Calculated properties

delafossite PdCoO2 in R-3m, (10-10) surface, 4.1 Å film by r²SCAN => density of states within about 0.2 eV of the Fermi level 0.838 states/eV per atom
GaN in Cmc2$_1$, C-for-N substitution, +1.5% (11-20) epitaxial strain, dopant fraction 1/16 by PBE (remark: doubtful) => net spin moment of the cell 0.097 μB, largest spin moment on one atom 0.020 μB
NiCu, (11-20) thin film, slab thickness ca. 7 Å, Miller indices {110} in the underlying cubic lattice, Pt substitution at the outermost Cu positions by r²SCAN => net moment 0.39 μB per atom
Y2InGaAl2N6 in P1 by optB88-vdW => volume 13.9 Å³ per atom
B31 NiSi(001) surface, 11.2-Å-thick slab by PW91 => density of states within about 0.2 eV of the Fermi level 0.391 states/eV per atom
CdZnTe$_2$ in R3m, neutral Zn vacancy defect, vs. pure elements, 28 atoms/cell by PBEsol+D3(BJ) (remark: doubtful: it includes the strain energy of another functional's geometry) => defect formation energy 2.35 eV
CdHgZn$_2$S$_4$(11-20) surface in P3m1, 3.9-Å-thick slab by PBEsol => electron affinity 3.74 eV
TaSi$_2$ in P3$_1$12, Hf-for-Ta substitution, 1 of 9 replaced by r²SCAN => density of states within about 0.4 eV of the Fermi level 0.266 states/eV per atom
Li$_2$MgPb in Fm-3m, neutral Mg vacancy defect, vs. pure elements, 32 atoms/cell by PBEsol (remark: doubtful) => defect formation energy 0.19 eV
ZrTi$_3$O$_8$ in Cmmm, neutral Zr-on-Ti antisite (site 2 of 2), 24 atoms per supercell by PBE => theoretical widest gap near the Fermi level 2.142 eV, theoretical gap between filled and empty levels 2.142 eV
Hf$_5$Zr in P-6m2 by PBE => density of states within about 0.4 eV of the Fermi level 0.856 states/eV per atom
RbCOF$_3$ in P2$_1$/c by r²SCAN => lattice constant a 5.689 Å, lattice constant b 7.345 Å, lattice constant c 8.890 Å
FePd in R-3m, neutral Pd vacancy defect, Fe-rich case, periodic cell with 32 atoms by SevenNet-l3i5 (machine-learned potential) => defect formation energy 1.41 eV
SrCa in Pmma by PBEsol => volume 46.3 Å³ per atom
r-BN in R3m by LDA => volume 8.6 Å³ per atom [experiment: BN (F-43m): volume = 5.91 Å³/atom (diffraction)]
SnPtSe4 in P-3m1, Sb substituting for Sn, 1 in 4 by vdW-DF-C09 => density of states within about 0.4 eV of the Fermi level 0.273 states/eV per atom
Zn3CdO4 in Pm-3m by r²SCAN => shear modulus (Hill average) 66.33 GPa, Young's modulus (Hill average) 176.9 GPa, Poisson's ratio (Hill average) 0.334, longitudinal speed of sound in a polycrystal 6.068 km/s, transverse speed of sound in a polycrystal 3.030 km/s, elastic Debye temperature 459.2 K
Si3C2Ge in P21, neutral Ge-on-Si antisite (site 2 of 3), 24-atom cell, from the pure elements by r²SCAN => defect formation energy 0.82 eV
Fe$_3$NiB$_2$(110) surface in Fmm2, 3.6-Å-thick slab by PBEsol => work function 4.52 eV
MgCdTe$_2$(110) surface in I-42d, 4.6-Å-thick slab by PBEsol => ionization potential 5.68 eV
ZrTiO$_4$(100) surface in Pmma, 3.9-Å-thick slab by SevenNet-l3i5+D3(BJ) (machine-learned potential) => surface energy 0.84 J/m²
MgZnO2 in Pmc21, (010) surface, 5.6 Å film by HSE06@PBE => ionization potential 6.92 eV
SnC in P6$_3$mc, B-for-C substitution (site 2 of 3), 1 of 24 replaced by r2SCAN+D3(BJ) => theoretical gap between filled and empty levels 0.000 eV
φ-AgIn$_2$(101) surface in I4/mcm, 8.9-Å-thick slab by PET-MAD-S 1.6 (machine-learned potential) => surface energy 0.55 J/m²
Bi$_2$Sb$_2$STe$_5$ in Cm, neutral Sb self-interstitial, vs. pure elements, 30 atoms/cell by PET-MAD-S 1.6+D3(BJ) (machine-learned potential) => defect formation energy 1.64 eV
Hf$_2$Ti$_3$N$_5$ in R-3m by PBE => lattice constant a 3.099 Å, lattice constant c 37.74 Å
CsAgCl2 in Cmcm, (001) surface, 8.7 Å film by PET-OMat-S (machine-learned potential) => surface energy 0.11 J/m²
Sb$_2$SeTe$_2$ in R3m, freestanding sheet, 2-layer-thick film by PBE+D3(BJ)+SOC (remark: doubtful) => electron affinity 5.16 eV
nickeline (NiAs) in P63/mmc, (11-20) surface, 5.5 Å film by r²SCAN => density of states within about 0.4 eV of the Fermi level 0.581 states/eV per atom
beta1-NiZn(110) surface, 9.6-Å-thick slab by r²SCAN => density of states within about 0.2 eV of the Fermi level 0.417 states/eV per atom
Ti$_3$CN$_2$ in I4/mmm by LDA => density of states within about 0.2 eV of the Fermi level 0.357 states/eV per atom
Mg$_4$I$_5$Br$_3$ in Cm, freestanding sheet, 1L by r2SCAN+D3(BJ) => theoretical smallest direct gap 4.370 eV